Ta₆CN₂ (space group P312) by PET-OMAD-S (machine-learned potential) → arithmetic mean of the Voigt and Reuss shear moduli 133.5 GPa, Hill Young's modulus EH 342.7 GPa, second-order elastic constant C11 425.9 GPa, second-order elastic constant C12 171.0 GPa, second-order elastic constant C13 188.6 GPa, second-order elastic constant C33 428.6 GPa
Ag (metallic silver) (space group Fm-3m) by GFN1-xTB (tight binding) → arithmetic mean of the Voigt and Reuss shear moduli 21.12 GPa, Hill Young's modulus EH 59.65 GPa, second-order elastic constant C11 131.0 GPa, second-order elastic constant C12 104.4 GPa, second-order elastic constant C44 28.79 GPa [lab value: shear modulus = 28 GPa (approximate), Young's modulus = 83 GPa (fcc), C11 = 124 GPa (fcc, 298 K), C12 = 89.7 GPa (fcc, single crystal, 298 K), C44 = 46.1 GPa (A1, single crystal, 298 K, adiabatic)]
In₃P₂As (space group Imm2) by GFN1-xTB (tight binding) → arithmetic mean of the Voigt and Reuss shear moduli 20.97 GPa, Hill Young's modulus EH 56.56 GPa, ν_VRH 0.349, empirical-model Hv 3.166 GPa, longitudinal sound velocity vl (polycrystalline) 4.278 km/s, isotropic aggregate VS 2.062 km/s
Li₃NbS₄ (space group P-43m) by PET-MAD-S 1.6 (machine-learned potential) → arithmetic mean of the Voigt and Reuss shear moduli 3.51 GPa, Hill Young's modulus EH 9.57 GPa, second-order elastic constant C11 26.17 GPa, second-order elastic constant C12 4.30 GPa, second-order elastic constant C44 1.23 GPa, ν_VRH 0.362
wurtzite indium mononitride (space group P6₃mc) by DFT (r2SCAN) → arithmetic mean of the Voigt and Reuss shear moduli 56.65 GPa, Hill Young's modulus EH 149.7 GPa, second-order elastic constant C11 223.3 GPa, second-order elastic constant C12 110.2 GPa, second-order elastic constant C13 91.03 GPa, second-order elastic constant C33 227.9 GPa [lab value: C12 = 104 GPa (298 K); InN (P63mc): C11 = 225 GPa (film, grazing-incidence inelastic x-ray scattering), C13 = 108 GPa (film, grazing-incidence inelastic x-ray scattering), C33 = 265 GPa (film, grazing-incidence inelastic x-ray scattering)]
Ga₃P₂As (space group P3m1), cell parameters taken from In₃P₂As by GFN1-xTB (tight binding) → arithmetic mean of the Voigt and Reuss shear moduli 26.13 GPa, Hill Young's modulus EH 59.80 GPa, second-order elastic constant C11 64.42 GPa, second-order elastic constant C12 11.32 GPa, second-order elastic constant C13 8.45 GPa, second-order elastic constant C33 66.78 GPa
Hg₅Se₄Te (space group I-4m2) by Stillinger-Weber (force field) → arithmetic mean of the Voigt and Reuss shear moduli 17.22 GPa, Hill Young's modulus EH 46.23 GPa, second-order elastic constant C11 72.12 GPa, second-order elastic constant C12 32.70 GPa, second-order elastic constant C13 40.79 GPa, second-order elastic constant C33 67.12 GPa
TiMoAl₄ (space group P2/c) by MACE-MPA-0 (machine-learned potential) → arithmetic mean of the Voigt and Reuss shear moduli 60.38 GPa, Hill Young's modulus EH 159.6 GPa, ν_VRH 0.322, longitudinal sound velocity vl (polycrystalline) 7.120 km/s, isotropic aggregate VS 3.652 km/s, elastic Debye temperature θD 489.6 K
zinc-blende ZnTe by PBE+D3(BJ) → arithmetic mean of the Voigt and Reuss shear moduli 19.27 GPa, Hill Young's modulus EH 50.92 GPa, second-order elastic constant C11 63.38 GPa, second-order elastic constant C12 39.39 GPa, second-order elastic constant C44 26.48 GPa [lab value: shear modulus = 23 GPa (polycrystal, 298 K), Young's modulus = 61.3 GPa (bulk sample, nanoindentation), C11 = 71.34 GPa (cubic, single crystal, 298 K, constant E), C12 = 40.7 GPa (300 K), C44 = 31.15 GPa (cubic, single crystal, 298 K, constant E)]
Al₂AsSb (space group P-4m2) by MACE-MPA-0 (machine-learned potential) → arithmetic mean of the Voigt and Reuss shear moduli 28.29 GPa, Hill Young's modulus EH 73.39 GPa, second-order elastic constant C11 102.1 GPa, second-order elastic constant C12 27.53 GPa, second-order elastic constant C13 48.90 GPa, second-order elastic constant C33 88.22 GPa
tetragonal lead(II) titanate by DFT-PBEsol → arithmetic mean of the Voigt and Reuss shear moduli 46.69 GPa, Hill Young's modulus EH 117.5 GPa, energy relative to the R3m phase -4.76 meV/atom, ν_VRH 0.259, longitudinal sound velocity vl (polycrystalline) 4.235 km/s, isotropic aggregate VS 2.416 km/s [lab value: Young's modulus = 81 GPa (298 K), Poisson's ratio = 0.2 (tetragonal perovskite)]
inverse perovskite Sr₃PbO by DFT-PBE (remark: doubtful) → arithmetic mean of the Voigt and Reuss shear moduli 32.27 GPa, Hill Young's modulus EH 76.01 GPa, second-order elastic constant C11 74.40 GPa, second-order elastic constant C12 21.77 GPa, second-order elastic constant C44 36.98 GPa, ν_VRH 0.178
PdFe (space group P-6m2) by EAM (force field) → arithmetic mean of the Voigt and Reuss shear moduli 46.58 GPa, Hill Young's modulus EH 127.4 GPa, second-order elastic constant C11 250.3 GPa, second-order elastic constant C12 157.2 GPa, second-order elastic constant C13 102.3 GPa, second-order elastic constant C33 229.0 GPa
HfGeO₄ (hafnium germanate) (space group Cmmm) by MACE-MPA-0+D3(BJ) (machine-learned potential) → arithmetic mean of the Voigt and Reuss shear moduli 105.4 GPa, Hill Young's modulus EH 269.4 GPa, ν_VRH 0.278, longitudinal sound velocity vl (polycrystalline) 6.583 km/s, isotropic aggregate VS 3.649 km/s, elastic Debye temperature θD 543.8 K
HgS (space group P63mc), started as P63mc (form 2) by PET-OMat-S (machine-learned potential) → arithmetic mean of the Voigt and Reuss shear moduli 16.61 GPa, Hill Young's modulus EH 44.64 GPa, second-order elastic constant C11 71.30 GPa, second-order elastic constant C12 40.32 GPa, second-order elastic constant C13 30.99 GPa, second-order elastic constant C33 82.54 GPa
arsenolite (As2O3) (space group Fd-3m) by rev-vdW-DF2 → arithmetic mean of the Voigt and Reuss shear moduli 11.03 GPa, Hill Young's modulus EH 26.33 GPa, second-order elastic constant C11 25.67 GPa, second-order elastic constant C12 8.61 GPa, second-order elastic constant C44 13.11 GPa [lab value: As2O3 (amorphous): shear modulus = 4.5 GPa, Young's modulus = 11.9 GPa]
InGa₃AlP₅ (space group R3m) by GFN1-xTB (tight binding) → arithmetic mean of the Voigt and Reuss shear moduli 35.91 GPa, Hill Young's modulus EH 92.14 GPa, ν_VRH 0.283, empirical-model Hv 5.422 GPa, longitudinal sound velocity vl (polycrystalline) 5.674 km/s, isotropic aggregate VS 3.122 km/s
TaW4C5 (space group P-6m2) by MACE-MPA-0 (machine-learned potential) → arithmetic mean of the Voigt and Reuss shear moduli 216.3 GPa, Hill Young's modulus EH 560.4 GPa, second-order elastic constant C11 763.6 GPa, second-order elastic constant C12 293.4 GPa, second-order elastic constant C13 290.2 GPa, second-order elastic constant C33 834.0 GPa
NaGe5 (space group P-421m) by PET-OMat-S (machine-learned potential) → arithmetic mean of the Voigt and Reuss shear moduli 27.66 GPa, Hill Young's modulus EH 69.17 GPa, second-order elastic constant C11 84.92 GPa, second-order elastic constant C12 39.96 GPa, second-order elastic constant C13 21.99 GPa, second-order elastic constant C33 80.56 GPa
Mn₂FeCo (space group P4/mmm) by SevenNet-0 (machine-learned potential) → arithmetic mean of the Voigt and Reuss shear moduli 57.83 GPa, Hill Young's modulus EH 143.9 GPa, second-order elastic constant C11 102.6 GPa, second-order elastic constant C12 79.26 GPa, second-order elastic constant C13 94.10 GPa, second-order elastic constant C33 133.6 GPa
In₂PSb (space group P3m1) by DFT-PBE (remark: doubtful) → arithmetic mean of the Voigt and Reuss shear moduli 21.75 GPa, Hill Young's modulus EH 56.14 GPa, second-order elastic constant C11 74.20 GPa, second-order elastic constant C12 33.70 GPa, second-order elastic constant C13 23.35 GPa, second-order elastic constant C33 93.67 GPa
cubic tungstia by DFT-PBE → arithmetic mean of the Voigt and Reuss shear moduli 126.8 GPa, Hill Young's modulus EH 321.9 GPa, second-order elastic constant C11 609.7 GPa, second-order elastic constant C12 43.32 GPa, second-order elastic constant C44 69.06 GPa
MgCoO₂ (space group Pmn2₁) by rigid-ion Morse (force field) → arithmetic mean of the Voigt and Reuss shear moduli 31.40 GPa, Hill Young's modulus EH 86.48 GPa
GeSi₃ (space group P3m1) by GFN1-xTB (tight binding) → arithmetic mean of the Voigt and Reuss shear moduli 41.07 GPa, Hill Young's modulus EH 105.4 GPa, second-order elastic constant C11 143.2 GPa, second-order elastic constant C12 55.23 GPa, second-order elastic constant C13 42.27 GPa, second-order elastic constant C33 162.1 GPa
simple cubic arsenic by MACE-MPA-0 (machine-learned potential) → arithmetic mean of the Voigt and Reuss shear moduli 43.53 GPa, Hill Young's modulus EH 111.3 GPa, second-order elastic constant C11 217.2 GPa, second-order elastic constant C12 17.38 GPa, second-order elastic constant C44 23.03 GPa [lab value: As (R-3m): Young's modulus = 39 GPa]
Sc₄InAl₃N₈ (space group C2/m) by PET-OMat-S (machine-learned potential) → arithmetic mean of the Voigt and Reuss shear moduli 132.9 GPa, Hill Young's modulus EH 326.1 GPa
Ti₄Pt₃PdSi₈ (space group Pm) by PET-OMat-S (machine-learned potential) → arithmetic mean of the Voigt and Reuss shear moduli 41.67 GPa, Hill Young's modulus EH 113.0 GPa
cinnabar-type mercury(II) telluride by BLYP+D3(BJ) → arithmetic mean of the Voigt and Reuss shear moduli 24.56 GPa, Hill Young's modulus EH 59.63 GPa, second-order elastic constant C33 68.24 GPa, second-order elastic constant C44 29.50 GPa, isotropic aggregate VS 1.607 km/s, elastic Debye temperature θD 172.9 K [lab value: HgTe (F-43m): shear modulus = 14.6 GPa (290 K, Hill average from single-crystal stiffnesses), Young's modulus = 39.4 GPa (290 K, Hill average from single-crystal stiffnesses), Debye temperature = 147 K]
TaNbP2 (space group Imm2) by SevenNet-0+D3(BJ) (machine-learned potential) → arithmetic mean of the Voigt and Reuss shear moduli 79.29 GPa, Hill Young's modulus EH 211.6 GPa, ν_VRH 0.335, longitudinal sound velocity vl (polycrystalline) 5.969 km/s, isotropic aggregate VS 2.976 km/s, elastic Debye temperature θD 398.1 K
TiTaAl₄ (space group Amm2) by PET-MAD-S 1.6 (machine-learned potential) → arithmetic mean of the Voigt and Reuss shear moduli 80.74 GPa, Hill Young's modulus EH 196.3 GPa
B₂NP (space group P-6m2) by GFN1-xTB (tight binding) (remark: doubtful: it relaxed to a cell whose proportions differ from the given one's by over 8%) → arithmetic mean of the Voigt and Reuss shear moduli 18.23 GPa, Hill Young's modulus EH 51.77 GPa, second-order elastic constant C11 402.9 GPa, second-order elastic constant C12 391.8 GPa, second-order elastic constant C13 11.99 GPa, second-order elastic constant C33 30.37 GPa
HfVNiSi2 (space group I-4m2) by SevenNet-l3i5 (machine-learned potential) → arithmetic mean of the Voigt and Reuss shear moduli 53.35 GPa, Hill Young's modulus EH 144.8 GPa, second-order elastic constant C11 188.9 GPa, second-order elastic constant C12 157.1 GPa, second-order elastic constant C13 133.9 GPa, second-order elastic constant C33 307.6 GPa